Calculated properties

Mn2FeNi (space group P4/mmm, No. 123)
functional: DFT (LDA)
remark: without LO-TO splitting
highest zone-center phonon frequency: 303 cm-1

ordered Sc0.6In0.4N(100) (space group C2/m, No. 12), d_slab = 4.7 Å
functional: DFT (PBEsol)
work function: 3.95 eV

LuAu2In (space group Fm-3m)
functional: DFT (PBEsol)
lattice constant a: 6.810 Å
density: 14.38 g/cm³
mean distance to the nearest neighbour: 2.949 Å
mean distance from Au to its 8 nearest neighbours: 2.949 Å
observed: a = 6.822 Å

SnO2(0001) (space group P3221, No. 154), d_slab = 10.6 Å
functional: PET-OMat-S+D3(BJ) (machine-learned potential)
surface energy: 0.87 J/m2

BiSbS3 (space group P21/m), sheet, 1 layer
functional: r2SCAN+D3(BJ)-ATM
electron affinity: 5.02 eV

HgReO3 (space group Pm-3m, No. 221), Ga_Re, substituted fraction x = 1/8
functional: DFT (r2SCAN)
density of states within about 0.4 eV of the Fermi level: 0.480 states/eV per atom

bcc Au
functional: DFT (r2SCAN)
mean Fermi velocity: 14.96 10⁵ m/s

TiRuIrAl (space group Cmm2, No. 35), neutral Ir_Ti, biaxially strained by +3.6% in the (110) plane, cell of 32 atoms
functional: DFT (PBEsol)
computed gap between filled and empty levels: 0.000 eV

Fe(111) (space group Fm-3m, No. 225), d_slab = 7.9 Å
functional: DFT (PBE)
density of states within about 0.2 eV of the Fermi level: 1.976 states/eV per atom
spin polarisation near the Fermi level: -2.25 %
largest spin moment on one atom: 1.002 μB

MgCd2Zn2Te5 (space group R3m), (11-20) surface, 8.9 Å film
functional: hybrid DFT (HSE06)
electron affinity: 3.33 eV

VMo2GeSi5 (space group Cm, No. 8)
functional: DFT (PBEsol)
formation energy: -0.50 eV/atom

ordered Hg0.5Zn0.5Se(10-10) (space group P63mc, No. 186), d_slab = 10.8 Å
functional: PET-MAD-S 1.6 (machine-learned potential)
surface energy: 0.28 J/m2

ordered W0.5Mo0.5Se0.5Te1.5 (space group Imm2, No. 44)
functional: optB88-vdW
computed band gap: 0.41 eV

ordered W0.25Mo0.75STe (space group Pm, No. 6), P_S (site 3 of 4), 25% P doping
functional: PBE+D3(BJ)
remark: doubtful: the average over energy may be far from the value at the Fermi level itself, and can even change the other way
density of states within about 0.4 eV of the Fermi level: 0.347 states/eV per atom

TaMo (space group Cmmm, No. 65)
functional: DFT (PBEsol)
lattice constant a: 3.199 Å
lattice constant b: 4.610 Å
lattice constant c: 4.437 Å

ordered Sn0.2Ge0.4Si0.4 (space group Cm, No. 8), neutral Si_Ge (next to 3 Si and 1 Sn), 30-site supercell
functional: DFT (PBEsol)
mean outward shift of the defect site's first shell of neighbours: -0.040 Å
largest shift of a host atom: 0.041 Å

MgIn2 (space group C2/m), (010) surface, 10.8 Å film
functional: r2SCAN+D3(BJ)
remark: doubtful: it includes the strain energy of another functional's geometry
surface energy: 0.76 J/m2

α-SnSe, atomically thin sheet, 2L
functional: DFT (LDA)
electron affinity: 3.84 eV
observed: SnSe (orthorhombic (GeS-type, Pnma)): electron affinity 4.03 eV ((100) face, photoemission plus optical absorption)

GaAlAs2 (space group Cm)
functional: PET-MAD-S 1.6+D3(BJ) (machine-learned potential)
formation energy: -0.51 eV/atom

ordered BiSbSe0.5TeS1.5, atomically thin sheet
functional: DFT (PBE)
electron affinity: 4.94 eV

TiWCN (space group P3m1, No. 156)
functional: MACE-MPA-0 (machine-learned potential)
shear modulus (Hill average): 75.70 GPa
Young's modulus (Hill average): 209.2 GPa
elastic constant C11: 502.7 GPa
elastic constant C12: 199.6 GPa
elastic constant C13: 179.7 GPa
elastic constant C33: 524.9 GPa

2H-AuAlO2(10-10), d_slab = 7.6 Å
functional: DFT (PBE)
mean distance to the nearest neighbour: 1.959 Å
distance between the film's outermost nuclei: 6.925 Å
shortest distance between two atoms: 1.846 Å

TaNbS4 (space group P2/m)
functional: RPBE
remark: doubtful: it includes the strain energy of another functional's geometry
formation energy: -0.86 eV/atom

ordered Al0.75In0.25N (space group P-43m, No. 215), neutral N_i, 32-atom cell, chemical potentials of the pure elements
functional: revPBE+D3(BJ)
remark: doubtful: it includes the strain energy of another functional's geometry
formation energy: 3.45 eV

BaCaBi2S4F2, sheet
functional: DFT (PBE)
ionization energy: 5.34 eV

monoclinic CaC2-II(010), d_slab = 8.2 Å
functional: PET-OMat-S (machine-learned potential)
surface energy: 0.86 J/m2

TiMoN2(11-20) (space group P-6m2, No. 187), d_slab = 8.5 Å
functional: DFT (PBEsol)
mean distance to the nearest neighbour: 2.061 Å
distance between the film's outermost nuclei: 7.021 Å
shortest distance between two atoms: 1.966 Å

Janus SnSSe (space group P3m1)
functional: r2SCAN+D3(BJ)
computed band gap: 1.24 eV
observed: SnSSe (alloy, P-3m1): band gap 1.59 eV (nanostructure, diffuse reflectance)

HfZr5N6 (space group P-1), Pb substituting for Zr (site 2 of 3), 1 in 10
functional: DFT (r2SCAN)
substitution energy: 6.78 eV

WRuO4(100) (space group Cmmm, No. 65), d_slab = 3.4 Å
functional: DFT (PBE)
work function: 5.95 eV

HfWO4 (space group P21)
functional: DFT (PBE)
volume: 11.1 Å³/atom

BaS(11-20) (space group P63/mmc, No. 194), d_slab = 4.4 Å
functional: DFT (r2SCAN)
ionization energy: 4.85 eV
observed: BaS (cubic, Fm-3m): ionisation energy 4.9 eV (298 K, photoelectric threshold)